Simulation summary

Nb6AgPd3 in Amm2
functional: PET-OMat-S (machine-learned potential)
bulk modulus B_0: 161 GPa

LuInSe2 in R3m
functional: PET-OMAD-S (machine-learned potential)
bulk modulus B_0: 40 GPa

PdNi2CoIn2 in Cmmm
functional: PET-OMat-S (machine-learned potential)
bulk modulus B_0: 103 GPa

YPS in Pnma
functional: PET-OMAD-S (machine-learned potential)
bulk modulus B_0: 88 GPa

ZrSn5N8 in R-3m
functional: PET-OMat-S (machine-learned potential)
bulk modulus B_0: 160 GPa

Cu2Al in Immm
functional: GGA-PBEsol
bulk modulus B_0: 144 GPa

Y6N5F in C2/m
functional: PET-MAD-S 1.6 (machine-learned potential)
bulk modulus B_0: 138 GPa

Cu4Zn3 in Immm
functional: PET-OMAD-S (machine-learned potential)
bulk modulus B_0: 128 GPa

Ag2BiSbSe4 in Cmme
functional: PET-MAD-S 1.6 (machine-learned potential)
bulk modulus B_0: 60 GPa

Ta7Mo in C2/m
functional: EAM (force field)
bulk modulus B_0: 200 GPa

Ni5Al7 in Amm2
functional: EAM (force field)
remark: doubtful: it relaxed to a cell whose proportions differ from the given one's by over 8%
bulk modulus B_0: 78 GPa

CsPbH in P2_1/m, constrained to the CsSnH lattice
functional: PET-MAD-S 1.6 (machine-learned potential)
bulk modulus B_0: 13 GPa

RhCo3Ni2 in Amm2
functional: SevenNet-0 (machine-learned potential)
bulk modulus B_0: 193 GPa

tricobalt carbide in R-3c
functional: PET-OMat-S (machine-learned potential)
bulk modulus B_0: 213 GPa
experimental value: Co3C (Pnma): bulk modulus = 237 GPa (synchrotron XRD in a diamond anvil cell)

Co4Ni3Ga in I4/mmm
functional: MACE-MPA-0 (machine-learned potential)
bulk modulus B_0: 190 GPa

strontium stannate in R-3
functional: rigid-ion Morse (force field)
bulk modulus B_0: 111 GPa

Y3Pd2Al7 in R-3m
functional: PET-MAD-S 1.6 (machine-learned potential)
bulk modulus B_0: 86 GPa

BaYMn4P4 in P4/mmm
functional: r²SCAN
remark: doubtful
bulk modulus B_0: 102 GPa

IrCoNi2Al4 in Fmmm
functional: PET-OMat-S (machine-learned potential)
bulk modulus B_0: 174 GPa

NbPt2Co in P4/mmm
functional: PET-OMat-S (machine-learned potential)
bulk modulus B_0: 239 GPa

Mn2Ge4SeTe5 in C2/m
functional: SevenNet-0 (machine-learned potential)
remark: not the ground state
bulk modulus B_0: 42 GPa

W2RuPt in P4/mmm
functional: PET-OMat-S (machine-learned potential)
bulk modulus B_0: 291 GPa

InCo5S8 in C2/m
functional: MACE-MPA-0 (machine-learned potential)
bulk modulus B_0: 79 GPa

KZnCl3 in Pm-3m
functional: SevenNet-l3i5 (machine-learned potential)
bulk modulus B_0: 34 GPa

SeOI2 in Pmmn
functional: rev-vdW-DF2
bulk modulus B_0: 16 GPa

ZnCu2In2S5 in P1
functional: PET-OMAD-S (machine-learned potential)
bulk modulus B_0: 72 GPa

Mn2IrCo2PtAl2 in P-4m2
functional: SevenNet-0 (machine-learned potential)
bulk modulus B_0: 195 GPa

LaSb2 in P4/nmm
functional: GGA-PBEsol
bulk modulus B_0: 62 GPa

La2PbZrO6 in R3
functional: SevenNet-0 (machine-learned potential)
bulk modulus B_0: 90 GPa

CeRuSbO in P4/nmm, constrained to the CeRuAsO lattice
functional: MACE-MPA-0 (machine-learned potential)
bulk modulus B_0: 172 GPa

Pt7Ni5 in Pmm2
functional: MEAM (force field)
bulk modulus B_0: 236 GPa

Pt6Mn5Al in C2/m
functional: MACE-MPA-0 (machine-learned potential)
remark: not the ground state
bulk modulus B_0: 157 GPa